Simulation summary

SOGGA predicts that NbCu2Al (space group Fm-3m) has a DOS within ~0.2 eV of E_F of 0.722 states/eV per atom, an average Fermi velocity of 3.007 10⁵ m/s, a G_H of 45.85 GPa, an E_VRH of 126.2 GPa, an elastic tensor component C11 of 196.0 GPa and an elastic tensor component C12 of 157.2 GPa.
SevenNet-0 (machine-learned potential) gives AuAg2Sn3 (space group P6_3/mmc) a frequency of the lowest Γ-point optical mode (negative values denote imaginary frequencies) of 23.69 cm^-1.
PBEsol+D3(BJ) predicts that GaAlPAs (space group P3m1) (-1.5% biaxial strain in the (0001) plane) has an electron effective mass of 0.25 m₀.
DFT (PBEsol) gives ScIn3N4 (space group P-43m) a cell volume per atom of 15.1 Å3/atom.
DFT (r2SCAN) predicts that Cd4SnSe5 (space group I-4) (on the lattice of Cd4ZnSe5) has a computed E_g^dir of 1.504 eV.
DFT (r2SCAN) predicts that LuY5Bi6 (space group C2/m) has a cell volume per atom of 31.3 Å3/atom.
PET-OMAD-S (machine-learned potential) gives Hf3Ge2 (space group P4/mbm) (at 7.5 GPa) a cell volume per atom of 17.4 Å3/atom.
GLLB-SC gives alpha-B2O3 (+3% uniaxial strain along [0001], other dimensions held) (remark: doubtful: the k-points may have missed a band edge, or a crossing of bands) an electron effective mass of 1.72 m₀.
DFT (PBEsol) predicts that In3AlSb4 (space group C2/m) (C2/m order with 46% unlike pairs) has a crystallographic density D_x of 6.754 g cm⁻³, a mean nearest-neighbour distance of 2.932 Å, a unit cell dimension a of 14.72 Å, a b-axis lattice constant of 8.440 Å, a lattice parameter c of 7.218 Å and a lattice parameter β (conventional cell) of 109.7 °.
MS-PBEl predicts that Ti2Rh (space group I4/mmm) (+3% uniaxial strain along [001], other dimensions held) has a DOS within ~0.2 eV of E_F of 0.456 states/eV per atom, an average Fermi velocity of 4.156 10⁵ m/s, a strain energy E_s of 8.702 meV/atom and an applied uniaxial stress (σ > 0 for tension) of 6.293 GPa.
DFT (PBEsol) gives Mg2MnSe3 (space group Imm2) (at 4 GPa) a unit cell dimension a of 4.096 Å, a b-axis lattice constant of 12.19 Å, a lattice parameter c of 5.723 Å, a crystallographic density D_x of 3.957 g cm⁻³, a mean nearest-neighbour distance of 2.470 Å and a shortest Mn–X distance (X in the first shell) of 2.445 Å.
PET-MAD-S 1.6 (machine-learned potential) gives Mg2ZnAl2 (space group P2/m) (remark: doubtful) a cell volume per atom of 17.9 Å3/atom.
DFT (PBEsol) predicts that BaPdSn2 (space group Pnma) has a DOS within ~0.4 eV of E_F of 0.435 states/eV per atom and a ΔE relative to Cmcm of 99.30 meV/atom.
hybrid DFT (HSE06) gives LaYO2Te (space group I4mm) a computed energy band gap of 2.25 eV.
DFT (r2SCAN) gives HgCr2O4 (space group I41/amd) (-2% biaxial strain in the (100) plane) a lattice parameter c of 8.450 Å, a crystallographic density D_x of 7.627 g cm⁻³, a mean nearest-neighbour distance of 2.015 Å, a shortest Hg–X distance (X in the first shell) of 2.171 Å, a maximum distance from Hg to its first-shell neighbors of 2.184 Å and a strain perpendicular to the (100) plane of 2.165 %. When unstrained HgCr2O4 (cubic F, Fd-3m) is measured, the density is 7540 kg/m³.
r2SCAN+rVV10 predicts that Os4Pt5 (space group I4/mmm) has a DOS within ~0.2 eV of E_F of 0.901 states/eV per atom.
hybrid DFT (HSE06) gives VRu2Zn (space group Fm-3m) an E_f of -0.36 eV atom⁻¹.
r2SCAN+D3(BJ) gives alpha-N (space group Pa-3) an electron effective mass of 1.75 m₀.
r2SCAN+D3(BJ) gives C2HgN2Se2 (space group P2_1/c) an electron effective mass of 1.05 m₀.
SevenNet-0 (machine-learned potential) predicts that Ca2Cu3Zn (space group R-3m) has a K_0 of 60 GPa.
HISS gives Mg4S2I3Br (space group Cm) (on the lattice of Mg4Se2I3Br) a computed E_g^dir of 3.960 eV and a hole effective mass (harmonic mean over directions) of 0.575 m₀.
DFT-LDA gives BaRh3Zn2 (space group P6/mmm) (-2.4% biaxial strain in the (0001) plane) (remark: doubtful: the average over energy may be far from the value at the Fermi level itself, and can even change the other way) a DOS within ~0.2 eV of E_F of 1.093 states/eV per atom.
r2SCAN-L predicts that Ga2AlBP3Sb (space group P3m1) has a computed energy band gap of 0.00 eV.
hybrid DFT (HSE06) predicts that MgFe2O4 (space group Imma) has a computed E_g^dir of 2.718 eV, a G_H of 86.14 GPa, an E_VRH of 224.0 GPa, a highest spin magnetic moment among all atomic sites of 4.111 μB, a polycrystalline Poisson's ratio ν (Hill average) of 0.300 and an aggregate compressional wave velocity V_P of 8.147 km/s. In the lab, MgFe2O4 (alloy, Fd-3m) shows a shear modulus of 80.1 GPa (ultrasonics at 300 MPa). In the lab, MgFe2O4 (spinel, Fd-3m) shows an ordered moment of 2.48 μB (for Fe, Fe3+ on octahedral B site, 14 mol% Mg on A sites, neutron diffraction).
PET-OMat-S (machine-learned potential) gives Ta7Ir (space group Im-3m) a cell volume per atom of 17.6 Å3/atom.
DFT (PBEsol) gives LiPtSn (space group F-43m) an elastic tensor component C44 of 15.50 GPa, a polycrystalline Poisson's ratio ν (Hill average) of 0.418, an aggregate compressional wave velocity V_P of 3.444 km/s, a polycrystalline shear wave velocity of 1.293 km/s and a θ_D from elastic constants of 163.1 K.
MACE-MPA-0 (machine-learned potential) gives La3Cu2Ge4 (space group C2/m) (+2.4% uniaxial strain along [100]) a cell volume per atom of 23.1 Å3/atom.
DFT (r2SCAN) gives Mg4La4N4SO3 (space group Cm) (+4.5% biaxial strain in the (001) plane) a computed E_g^dir of 1.198 eV.
hybrid DFT (HSE06) predicts that Al2SSe2 (space group I41md) (at 1 GPa) has a computed E_g^dir of 3.518 eV and a hole effective mass (harmonic mean over directions) of 0.496 m₀.
RPA@r2SCAN predicts that NaNCO (space group Cmcm) has an E_f of -0.24 eV atom⁻¹.
evGW@r2SCAN predicts that AgBiS2 (space group R3m) has a computed energy band gap of 2.44 eV. Experimentally, AgBiS2 (cubic distorted rocksalt, Fm-3m) has an optical gap of 0.9 eV (bulk).
DFT (PBEsol) gives FeRu2 (space group I4/mmm) (remark: doubtful) a magnetocrystalline anisotropy energy (MAE, easy axis positive) of -0.050 meV/atom and a magnetocrystalline anisotropy energy per unit volume (positive values favor an easy axis) of -0.636 MJ/m³.